Calculations on the (010) face of orthorhombic TiNiSi (Pnma, #62) (7.3 Å film) with SevenNet-0 (machine-learned potential) yield a surface energy γ of 1.87 J m⁻².
Calculations on the (11-20) surface of LuScSbBi (R3m) (4.3 Å film) with WC yield a calculated electronic band gap of 0.39 eV.
Calculations on a (0001) film of Li-In compound Li$_{5}$In$_{4}$ (about 9 Å thick ({111} on the underlying cubic axes)) with WC+SOC yield a calculated electronic band gap of 0.00 eV.
Calculations on In3GaN2As2 (Pm) with RPBE (remark: doubtful: it includes the strain energy of another functional's geometry) yield a formation energy referenced to the Pmc21 phases of In$_{2}$NAs and Ga$_{2}$NAs of 50.14 meV atom⁻¹.
Calculations on a neutral F interstitial in RbKAl2F8 (Cmmm) (24-atom cell) with HSE06@PBE yield a calculated widest gap in the density of states around E$_{F}$ of 5.839 eV, a calculated HOMO-LUMO gap of 3.700 eV, a net spin magnetisation per cell of 1 μ_B and a maximum local spin moment of 0.449 μ_B.
Calculations on the (001) face of AlSc$_{2}$N$_{3}$ (aluminum scandium nitride) (Immm, #71) (9.2 Å film) with DFT-PBE yield an IP of 3.30 eV.
With PW91, we obtain for the (001) face of W$_{2}$MoSi$_{6}$ (tungsten molybdenum silicide) (C222, #21) (6.6 Å film) (remark: doubtful: it includes the strain energy of another functional's geometry) a surface energy γ of 1.98 J m⁻².
With DFT (LDA), we obtain for the (001) face of rock-salt ZrN (13.7 Å film) (remark: doubtful: it includes the strain energy of another functional's geometry) a surface energy γ of 1.81 J m⁻².
Calculations on the (010) face of Ga$_{2}$AlAs$_{2}$Sb (Imm2, #44) (10.3 Å film) with PBEsol+D3(BJ) yield an EA of 4.31 eV.
Calculations on the (100) face of Co$_{2}$GeSi (P2$_{1}$, #4) (4.5 Å film) with DFT (LDA) yield a calculated electronic band gap of 0.00 eV.
Calculations on the Au-Pb compound AuPb$_{4}$ (Ccce, #68) with DFT-PBE yield a N(E) within ~0.4 eV of E$_{F}$ of 0.481 states/eV per atom.
With DFT (r2SCAN), we obtain for the (0001) surface of Ni3S2 (R32) (9.5 Å film) a surface energy γ of 1.44 J m⁻².
With DFT (LDA), we obtain for the (11-20) face of NiAs-type NiBi (10.3 Å film) a N(E) within ~0.4 eV of E$_{F}$ of 0.640 states/eV per atom.
With PBEsol+D3, we obtain for a sheet of HgSnSe$_{3}$ (mercury tin selenide) (P3m1, #156) (1 layer) (remark: doubtful) an E$_{vac}$ − E$_{F}$ of 5.92 eV.
Calculations on the (11-20) face of HfMoCN (P3m1, #156) (8.8 Å film) with DFT (LDA) yield an E$_{vac}$ − E$_{F}$ of 4.29 eV.
Calculations on Mg$_{3}$Sn$_{2}$PbS$_{3}$Se$_{3}$ (Cm, #8) with PET-OMat-S (machine-learned potential) yield a compression modulus of 52 GPa.
With PET-OMat-S (machine-learned potential), we obtain for the (10-10) face of VMoN$_{2}$ (vanadium molybdenum nitride) (P-3m1, #164) (7.3 Å film) a surface energy γ of 1.94 J m⁻².
Measurements on SiO2 (P41212) find a volume of 14.36 Å³/atom (301 K, diffraction). With DFT (r2SCAN), we obtain for α-cristobalite SiO2 (P41212) a volume per atom of 14.4 Å^3/atom.
Calculations on the Ta-W-Mo compound TaWMo (Amm2, #38) with WC (remark: doubtful: it includes the strain energy of another functional's geometry) yield a heat of formation of -0.12 eV per atom.
With DFT-PBEsol, we obtain for Cl$_\text{Se}$ in Pb$_{2}$SeTe (R-3m, #166) (1 in 7) an a-axis lattice constant of 4.448 angstrom, a unit cell dimension c of 21.80 angstrom, a mean dopant–neighbour distance over the 6 closest atoms of 3.190 angstrom and a relative change in volume per atom of 0.367 %.
Calculations on a sheet of Hf$_{3}$TiSe$_{8}$ (hafnium titanium selenide) (C2/m, #12) (1 layer) with PBE+D3(BJ) yield an average distance from each atom to its closest neighbor of 2.626 angstrom, a geometric thickness (center to center of the outermost atoms) of 3.230 angstrom, an a-axis lattice constant of 3.681 angstrom and a unit-cell edge length b of 12.73 angstrom.
Calculations on Fe3GeC (Pm-3m) with DFT-PBE yield a N(E) within ~0.4 eV of E$_{F}$ of 0.895 states/eV per atom.
With r2SCAN+rVV10, we obtain for a sheet of GeSSe (P3m1, #156) (4 layers) (remark: doubtful: the gap is so narrow that the bands may be crossed or inverted) a calculated minimum direct energy gap of 0.614 eV.
Calculations on the (0001) face of C40 NbSi$_{2}$ (8.8 Å film) with DFT (r2SCAN) (remark: doubtful: it includes the strain energy of another functional's geometry) yield a surface energy γ of 2.37 J m⁻².
With PBE+D3(BJ), we obtain for a sheet of LiCuHf$_{2}$Se$_{5}$ (lithium copper hafnium selenide) (Cmcm, #63) (1 layer) an EA of 4.20 eV.
Calculations on a sheet of AsPS$_{3}$ (P2$_{1}$/c, #14) (2 layers) with HSE06@PBE yield a calculated electronic band gap of 2.72 eV.
Calculations on the (11-20) face of ilmenite-type MgSnO$_{3}$ (10.5 Å film) with HSE06@PBE yield a calculated minimum direct energy gap of 3.080 eV.
With DFT-PBE, we obtain for the (110) surface of rock-salt HfC (Fm-3m) (6.5 Å film) (remark: doubtful) an electronic DOS g(E$_{F}$) of 0.262 states/eV per atom.
Calculations on Pb$_\text{Hf}$ (site 2 of 3) in Hf$_{3}$CN$_{2}$ (P-3m1, #164) (16.7% Pb) with DFT-PBEsol yield a N(E) within ~0.4 eV of E$_{F}$ of 0.183 states/eV per atom.
With DFT (LDA), we obtain for ScAlIn$_{2}$O$_{6}$ (scandium aluminum indium oxide) (R3, #146) (remark: doubtful: it includes the strain energy of another functional's geometry) a formation energy referenced to the R3 phases of ScAl$_{3}$O$_{6}$ and ScIn$_{3}$O$_{6}$ of 13.86 meV atom⁻¹.
With PBEsol+D3(BJ), we obtain for GaBAs$_{2}$ (Pmn2$_{1}$, #31) a volume per atom of 17.2 Å^3/atom.
With DFT (LDA), we obtain for a (010) film of Hg$_{2}$ZnTe$_{3}$ (mercury zinc telluride) (about 13 Å thick ({110} on the underlying cubic axes), with Se for the outermost Te) an average distance from each atom to its closest neighbor of 2.567 angstrom, a geometric thickness (center to center of the outermost atoms) of 10.79 angstrom and a nearest-neighbor distance between a substituted site and the rest of the film of 2.389 angstrom.